Computed values

| Crystal | Space group | System | Functional | Calculated energy band gap [eV] | lab value |
|---|---|---|---|---|---|
| tetragonal YCoGa5 | P4/mmm | (001) biaxial strain, ε = +4.5% | PBEsol+SOC | 0.00 | unstrained YCoGa5 (P4/mmm): band gap 0 eV (a metal, no gap) |
| monoclinic ordered Zr0.25Ti0.75Si | P2_1/m | +1.5% [010] uniaxial strain | PBEsol | 0.00 | - |
| orthorhombic ordered Al0.5Ga0.5BN2 | Amm2 | -2% [001] uniaxial strain | HSE06@PBE | 4.45 | - |
| orthorhombic SnO | Pmn2_1 | - | rVV10 | 1.44 | SnO (P4/nmm): band gap 0.7 eV (indirect, optical absorption) |
| tetragonal ordered SrZr0.5Ti0.5O3 | I4/m | (110) biaxial strain, ε = +3% | r²SCAN | 2.95 | - |
| tetragonal Ge2SiN4 | I-42d | - | HSE06@PBE | 4.14 | - |
| Sn2GeSi3N8 | Pm | +1.2% uniaxial strain along [001] | HSE06@PBE | 3.20 | - |
| monoclinic PbZn3SeSTe2 | Cm | - | PBE0 | 2.31 | - |